Calculated properties

Mo3Cs2As3 [#187] / r2SCAN+rVV10 / average volume per atom: 27.8 Å³ per atom
W2O5Cl2 [Fmm2] / r2SCAN+D4 / density: 5.37 g cm⁻³ / energy relative to the most stable decomposition products: 11 meV/atom
SnCsBrCl2 [#14] / HSE06 hybrid DFT / calculated bandgap: 2.89 eV [measured: SnCsBrCl2 (alloy, Pm-3m): band gap = 2.42 eV (diffuse reflectance)]
PbTeO3 [#161] / r2SCAN meta-GGA / electronic dielectric permittivity εel (r2SCAN meta-GGA): 5.14
Bi5HfLa3 [#193] / r2SCAN+rVV10 / total magnetic moment per atom: 0.00 Bohr magnetons per atom
Ni2YbGeP [#107] / r2SCAN meta-GGA / average volume per atom: 14.8 Å³ per atom
GaLiBr4 [#63] / r2SCAN, of the electrons alone / refraction index: 1.803 / optical anisotropy Δn: 0.033
SnThBa2O6 [#148] / r2SCAN, averaged at 300 K / ⟨mh*⟩: 1.58 m_0
IrNaSeS [#156], temperature: 300 / DFT (PBEsol) / maximum directional κ_lat at T = 300 K from the phonon BTE with PBEsol force constants: 15.44 W m⁻¹ K⁻¹ / κL along the lowest-κL direction (PBEsol, 300 K): 1.38 W m⁻¹ K⁻¹ / anisotropy factor of κ_lat at T = 300 K (maximum/minimum, PBEsol functional): 11.2 / directionally averaged isotopically pure lattice thermal conductivity κ_lat at 300 K from the Boltzmann transport equation with the PBEsol functional: 10.86 W m⁻¹ K⁻¹ / phonon ⟨Γ/ω⟩ at 300 K (PBEsol, BTE): 1.3 % / Λ50 (PBEsol phonon BTE, 300 K): 52.7 nm
ReAgO4 [#84] / r2SCAN meta-GGA / total magnetic moment per atom: 0.00 Bohr magnetons per atom
HgSiO3 [#148] / r2SCAN meta-GGA / electronic dielectric permittivity εel (r2SCAN meta-GGA): 5.45
SbO2H [#4] / the Bethe-Salpeter equation (on r2SCAN's bands) / BSE binding energy of the lowest singlet exciton: 0.486 eV / energy of the first non-dark singlet exciton relative to the lowest singlet: 0.000 meV / singlet–triplet energy gap ΔEST: 612.6 meV
PdTeBr [#131] / r2SCAN+rVV10 / plasma frequency anisotropy ωp,mid/ωp,max along the principal axes: 0.19
IrRaSb [#198] / r2SCAN meta-GGA / E_f: -0.70 eV per atom
LuLa7 [#225] / anisotropic Eliashberg theory in PBEsol / superconducting transition temperature from anisotropic Eliashberg theory: 8.1 K
SnCd2K2P [#51] / r2SCAN meta-GGA / E_f: -0.29 eV per atom
ZrHfB2O [#160] / r2SCAN meta-GGA / average volume per atom: 10.8 Å³ per atom
AlAuTi [#216] / DFT (PBEsol) / E_f: -0.45 eV per atom
LiMoO3(OH)·H2O [#4] / HSE06 hybrid DFT / calculated smallest valence-to-conduction band separation at the same k-point: 3.96 eV
Cu2CaGe2 [#139] / r2SCAN meta-GGA / E_f: -0.41 eV per atom
AuSiP [R3m] / r2SCAN meta-GGA / ε∞: 12.51
Cd4Ni [#229] / r2SCAN meta-GGA / bulk resistivity at room temperature: 22.8 micro-ohm cm
CuAu-type HgZr / DFT-LDA / total magnetic moment per atom: 0.00 Bohr magnetons per atom
cubic perovskite SrCsCl3 / HSE06 hybrid DFT / calculated bandgap: 6.41 eV
CaZnPCl [P63mc] / r2SCAN+rVV10 / average volume per atom: 22.2 Å³ per atom
ZrBiCl6 [#87] / r2SCAN+D4 / average volume per atom: 28.6 Å³ per atom
ZnICl [#144] / r2SCAN+rVV10 / E_f: -1.01 eV per atom
La2ZnO2I4 [P-4m2] / r2SCAN+D4 / total magnetic moment per atom: 0.00 Bohr magnetons per atom
Na2UO4 [Cmmm] / r2SCAN meta-GGA / ε(0): 7.7
ScAlGe [Cmcm] / DFT (PBEsol) / density: 4.56 g cm⁻³ / density of states at the Fermi level: 0.33 per eV per atom
B-Ta2O5 / HSE06 hybrid DFT / ε(0): 31.3 [measured: Ta2O5 (amorphous): static permittivity = 23]
IrPtSe4 [#10] / optB86b-vdW / E_f: -0.34 eV per atom